Computed values

PBEsol run on Pd3Au3Sn2 in Pmm2 finished: computed bandgap = 0.00 eV
r2SCAN+rVV10 run on WSe2, freestanding sheet, constrained to the TiSe2 lattice finished: density of states within about 0.2 eV of the Fermi energy = 0.365 states/eV per atom
PBE run on rock salt HfC, -0.5% (001) biaxial strain finished: density of states within about 0.2 eV of the Fermi energy = 0.137 states/eV per atom, strain energy = 1.111 meV/atom, average of the two in-plane principal stresses (tension taken as positive) = -2.917 GPa
PBEsol run on TaHfN2 in No. 12 finished: density of states within about 0.4 eV of the Fermi energy = 0.324 states/eV per atom
PBE run on NiFeSi2 in No. 4, ε_[100] = +1%, uniaxial finished: strain energy = 0.890 meV/atom, σ (uniaxial, tension positive) = 2.631 GPa
PBE+U run on VTlO2 in No. 19 finished: E_form = -1.78 eV/atom
r2SCAN run on Hf3TiO8 in P2/m, at 3 GPa finished: computed bandgap = 2.78 eV
vdW-DF-cx run on GaInNi4Mn2 in No. 166 (remark: doubtful: it includes the strain energy of another functional's geometry) finished: E_form = -0.13 eV/atom
LDA run on MoRu in P-6m2, -2.4% biaxial strain in the (0001) plane finished: computed bandgap = 0.00 eV [measured: unstrained Mo0.5Ru0.5 (alloy): band gap 0 eV (a metal, no gap)]
HSE06@PBE run on Ga3InCd2O8 in No. 166, +2.4% (0001) biaxial strain finished: computed lowest direct band-gap energy E_dir = 2.865 eV
PW91 run on SnCu2Au in No. 187 finished: density of states within about 0.2 eV of the Fermi energy = 0.414 states/eV per atom, average Fermi velocity = 9.532 10⁵ m/s
PBE run on Hf3Si3N8 in No. 174 finished: density ρ = 6.323 g/cm3, mean nearest-neighbor separation = 1.838 Å, lattice parameter along the a axis = 8.371 Å, c-axis lattice parameter = 3.167 Å, average distance from the Hf site to its 4 nearest neighbors = 2.030 Å
HSE06@PBE run on ordered Ga1.5Al0.5O3 in No. 8, +1.5% (001) biaxial strain finished: computed lowest direct band-gap energy E_dir = 4.291 eV [measured: Ga1.5Al0.5O3 (alloy, monoclinic beta, C2/m): band gap 5.15 eV (film, XPS energy loss onset)]
PET-OMat-S (machine-learned potential) run on Ni5Co3B4 in No. 38 finished: Hill-averaged shear modulus G_H = 104.8 GPa, E_Hill = 276.7 GPa
PBEsol run on TiZrSr2O6 in No. 25 finished: volume per atom = 13.1 Å3/atom
PW91 run on GaAlB2N4 in No. 38, ε_[001] = -2%, uniaxial finished: hole effective mass (harmonic mean over directions) = 0.641 m₀
WC run on PdCoPtMn in No. 99, constrained to the MnFeCoPd lattice finished: magnetic moment per atom = 1.54 μB/atom
MS2 run on Zr3Al in P63/mmc finished: density of states within about 0.2 eV of the Fermi energy = 0.849 states/eV per atom
LDA+U run on CrCl3, freestanding sheet finished: CBM depth below vacuum = 4.93 eV
PBEsol run on WC-type NbN finished: lowest zone-center optical phonon frequency (negative if imaginary) = 525.2 cm-1
PBE run on Cu7Ag2NiPt2 in No. 47 finished: volume per atom = 13.5 Å3/atom
PBEsol run on InYN2 in No. 166 finished: E_form = -0.88 eV/atom
PBE run on cubic SrTiO3 in Pm-3m, on the lattice of CaTiO3 finished: mean nearest-neighbor separation = 2.104 Å, average distance from the Sr site to its 12 nearest neighbors = 2.748 Å
PBEsol run on B1 InP finished: density ρ = 5.965 g/cm3, mean nearest-neighbor separation = 2.728 Å, lattice parameter along the a axis = 5.455 Å, average distance from the P site to its 6 nearest neighbors = 2.728 Å [measured: InP (F-43m): density 4.79 g/cm³ (theoretical density)]
PW91 run on FeScCl6, freestanding sheet, biaxial in-plane strain ε = +1% finished: maximum spin magnetic moment on a single atom = 3.886 Bohr magnetons
PBE run on Ti5ZrN6 in No. 12 finished: shortest N nearest-neighbour distance = 2.099 Å, longest center-to-vertex distance in the N coordination polyhedron = 2.224 Å
RPBE+D3 run on AlGaInP3 in No. 8 finished: computed lowest direct band-gap energy E_dir = 1.645 eV
optB88-vdW run on InBP2 in No. 156 (remark: doubtful: it includes the strain energy of another functional's geometry) finished: E_form = 0.10 eV/atom
PBEsol run on SnMg2GeO6 in No. 146 finished: computed lowest direct band-gap energy E_dir = 3.069 eV
PBE run on PbAlAsSe in P4/mmm, on the lattice of SnAlAsSe finished: density of states within about 0.2 eV of the Fermi energy = 0.230 states/eV per atom, average Fermi velocity = 9.949 10⁵ m/s
PBE run on ordered Hf0.75Zr0.25N in No. 65, at 3 GPa finished: lattice parameter along the a axis = 6.414 Å, b-axis lattice constant = 9.070 Å, c-axis lattice parameter = 3.205 Å, density ρ = 12.16 g/cm3, mean nearest-neighbor separation = 2.251 Å, shortest N nearest-neighbour distance = 2.234 Å
r2SCAN run on CoCrV2O8 in C2/m finished: maximum spin magnetic moment on a single atom = 3.000 Bohr magnetons